Simulation summary

DFT-LDA predicts that Co3Pt3MoTi (P-4m2) (at the lattice parameters of TiMoRu3Co3) has a net moment of 0.00 μB/atom.
DFT (PBE) predicts that GeSiCSn (P3m1) has an energy of formation of 0.41 eV/atom.
DFT (PBEsol) gives ordered In0.5Ga0.5N (P3m1) (-1% uniaxial deformation along [0001]) a volume of 13.3 Å³/atom.
MACE-MPA-0+D3(BJ) (machine-learned potential) predicts that ordered In0.5Ga0.5P (P3m1) has an energy of formation of -0.26 eV/atom.
rev-vdW-DF2 gives WO2Br2 (Pmma) (+0.5% uniaxial strain along [100]) a volume of 25.1 Å³/atom.
Experimentally, Al (Fm-3m) at ambient pressure has a volume of 16.41 Å³/atom (diffraction). revTPSS gives fcc aluminium (pressurized to 16 GPa) a volume of 14.0 Å³/atom.
PBE+U predicts that CoLi5OF5 (Cmmm) has an energy of formation of -2.84 eV/atom.
DFT (PBEsol) predicts that PdNiSi (F-43m) (at the lattice parameters of PtPdSi) has a density of states within about 0.2 eV of the Fermi level of 0.704 states/eV per atom, a mean Fermi velocity of 4.658 10⁵ m/s and a largest spin moment on one atom of 0.000 μB.
PET-OMAD-S+D3(BJ) (machine-learned potential) gives ScCu2InO4 (C2/m) a volume of 12.9 Å³/atom.
SevenNet-0 (machine-learned potential) predicts that Ti2HfSr3O9 (Cmmm) has a volume of 12.9 Å³/atom.
DFT (PBEsol) predicts that a nanosheet of SnSSe (uniaxial ε = +1.2% along the shortest lattice translation) has a mean electron mass of 0.33 m_e.
MACE-MPA-0 (machine-learned potential) predicts that ordered Mg0.25Zn0.75O (P-4m2) (remark: without LO-TO splitting) has a top optical phonon of 568 cm-1.
DFT (PBEsol) predicts that Pd3Rb2Se4 (Fddd) (-0.5% uniaxial deformation along [010]) has a volume of 26.2 Å³/atom.
PET-MAD-S 1.6 (machine-learned potential) gives ordered Hf0.5Zr0.5N (P-6m2) a volume of 11.8 Å³/atom.
DFT (PBEsol) predicts that SnTiBa2O6 (P4/mmm) (-0.75% uniaxial deformation along [100]) (remark: doubtful) has a hole mass (harmonic mean over directions) of 1.089 m_e.
DFT (PBEsol) gives cubic Sr2NiWO6 (Fm-3m) a net moment of 0.20 μB/atom.